Cd1 Zr3 (space group Pm-3m) by PBEsol+SOC → DOS within ~0.2 eV of E_F 0.969 states/eV per atom, average Fermi velocity 2.717 10⁵ m/s
ilmenite-type CaSnO3 by optB88-vdW → computed smallest valence-to-conduction band gap at the same k-point 3.455 eV
BN (space group Fmm2), +1.2% uniaxial strain along [100] by GW (G₀W₀@PBE) → computed smallest valence-to-conduction band gap at the same k-point 6.187 eV; vs experiment: BN (hexagonal (layered), P63/mmc): smallest direct gap = 6.42 eV (film, 300 K, photocurrent excitation spectroscopy)
H3 Y1 (space group Pm-3m) by PBE → theoretical density 1.994 g/cm³, average nearest-neighbor distance ⟨d_NN⟩ 2.123 Å, unit-cell parameter a 4.246 Å, avg. NN distance at the H site (2 neighbors) 2.123 Å; vs experiment: H3 Y1 (hexagonal close-packed): density = 3.946 g/cm³ (X-ray density)